crystal & space group & theory & remark & result & experimental value \\
\hline
Ba3MgNb2O9 (barium magnesium niobium oxide) & P-3m1 & DFT (PBE) & - & cell volume per atom 14.0 Å3/atom & volume = 13.65 Å³/atom (diffraction) \\
Sm4GaSbS9 & Aea2 & r²SCAN0 & - & cell volume per atom 22.9 Å3/atom & volume = 22.52 Å³/atom (293 K, diffraction) \\
CdI2-type MgI2 & P-3m1 & vdW-DF2 & - & length of lattice vector a 4.304 Å; cell parameter along the c axis 7.061 Å & a = 4.14, c = 6.9 Å (CdI2 type) \\
CsGdHgSe3 & Cmcm & hybrid DFT (HSE06) & - & E_form -1.41 eV atom⁻¹ & - \\
spinel manganous ferrite & - & r²SCANh & - & E_form -1.93 eV atom⁻¹ & formation enthalpy = -292.8 kcal/mol, or -1.814 eV/atom (spinel, 298 K, galvanic cell EMF) \\
AlB2-type yttrium diboride & - & MS2 & - & length of lattice vector a 3.275 Å; cell parameter along the c axis 3.862 Å & a = 3.29, c = 3.835 Å (AlB2 type) \\
AuSe & C2/m & DFT (LDA) & - & length of lattice vector a 7.448 Å; unit cell dimension b 3.713 Å; cell parameter along the c axis 6.490 Å; angle between the a and c axes 110.49 deg & a = 8.355, b = 3.663, c = 6.262 Å (X-ray diffraction, on the paper's own axes) \\
Cs2Hg3S4 & Ibam & r²SCANh & - & E_form -0.75 eV atom⁻¹ & - \\
rhombohedral dibismuth tritelluride & R-3m & DFT (PBEsol) & - & length of lattice vector a 4.377 Å; cell parameter along the c axis 30.418 Å & a = 4.383, c = 30.487 Å (293 K, maximum-melting composition, slightly Bi-rich) \\
MgTe2O5 & Pbcn & PBE+D3 & - & E_form -1.53 eV atom⁻¹ & - \\
Li2EuGeS4 & I-42m & vdW-DF3-opt2 & - & cell volume per atom 20.0 Å3/atom & - \\
Rb4Ge(P2S6)2 & C2/c & AM05 & - & cell volume per atom 30.5 Å3/atom & volume = 27.35 Å³/atom (293 K, diffraction) \\
red bronze KMo3O9 & C2/m & r²SCAN0 & - & spin moment per Mo atom 0.00 Bohr magnetons & - \\
RDP (rubidium dihydrogen orthophosphate) & I-42d & BEEF-vdW & - & cell volume per atom 13.8 Å3/atom & RbH2PO4 (Fdd2): volume = 13.04 Å³/atom (diffraction) \\
alpha-BaZn2As2 & Pnma & MS2 & - & cell volume per atom 22.6 Å3/atom & volume = 23.19 Å³/atom (diffraction) \\
kieserite-type FeSO4·H2O & - & B3LYP & - & calculated electronic band gap 4.16 eV & - \\
CsPbI2Br & Pnma & r²SCAN+rVV10, corrected for spin-orbit coupling & - & E_form -1.22 eV atom⁻¹ & - \\
Cs2W3O9(TeO3) & P6_3 & AM05, Reuss's bound, as under hydrostatic pressure & - & compression modulus 35 GPa & - \\
Ba3Gd2P4S16 & Pbcn & DFT (PBE) & - & cell volume per atom 26.1 Å3/atom & volume = 24.87 Å³/atom (293 K, diffraction) \\
PrScO3 (praseodymium scandium oxide) & Pnma & DFT (LDA) & of the electrons alone, at long wavelengths & index of refraction 2.24; Δn 0.0578 & PrScO3 (Pnma): refractive index = 2.2 (film, ellipsometry at 400 nm) \\
1T-TiSe2 & P-3m1 & MS2, Reuss's bound, as under hydrostatic pressure & - & compression modulus 14 GPa & - \\
blythite (Mn5Si3O12) & - & DFT (PBE) & - & calculated minimum direct energy gap 0.72 eV & - \\
monoclinic NiP2 & C2/c & optB86b-vdW & - & length of lattice vector a 6.405 Å; unit cell dimension b 5.609 Å; cell parameter along the c axis 5.620 Å; angle between the a and c axes 119.58 deg & a = 6.374, b = 5.616, c = 5.629 Å (single crystal, 100 K, single-crystal X-ray diffraction, on the paper's own axes) \\
olivine Tm2ZnS4 & - & r²SCAN+D3 & 4f levels left out & calculated electronic band gap 2.75 eV & band gap = 3.6 eV (olivine type) \\